Computed values

crystal & space group & system & functional & remark & net spin moment [μ_B/atom] & measured \\
\hline
KSmSe$_2$ & #166 & pressure: 0.5 GPa & PBEsol+SOC & - & 1.2 & - \\
Sc$_3$CoIn$_2$ & #123 & biaxial ε$_∥$ = +1.2%, (110) plane & DFT-LDA & - & 0.0 & - \\
Rh$_3$NiAl$_2$ & #123 & - & DFT (PBEsol) & - & 0.3 & - \\
CrPdFeNi3 & R3m & - & DFT (PBEsol) & not the ground state & 1.2 & - \\
MnNi & Pmma & on the lattice of MnPt & HSE06 hybrid DFT & - & 0.0 & - \\
Ba$_2$OsBiO$_6$ & #148 & pressure: 1.5 GPa & r²SCAN+rVV10 & not the ground state & 0.3 & - \\
γ′-tetracobalt nitride & - & +2% [111] uniaxial strain, lateral dimensions fixed & rSCAN & - & 1.4 & - \\
MnFeB$_2$ & #38 & (001)-plane biaxial strain: +4.5%, cell clamped out of plane & HSE06 hybrid DFT & - & 1.4 & unstrained MnFeB2 (alloy, Pnma): saturation moment per atom = 0.6816 μB (magnetometry) \\
Sc$_3$TiAu$_4$ & #123 & - & r2SCAN meta-GGA & - & 0.2 & - \\
Ti4Zn3Hg & I4/mmm & - & HSE06 hybrid DFT & - & 0.5 & - \\
LaFe$_2$Ge & #166 & - & r2SCAN meta-GGA & - & 1.0 & - \\
Co2FeAl & Fm-3m & -1% biaxial strain in the (001) plane & HISS & - & 1.4 & unstrained Co2FeAl (Fm-3m): saturation moment per atom = 1.38 μB (at 4.2 or 5 K) \\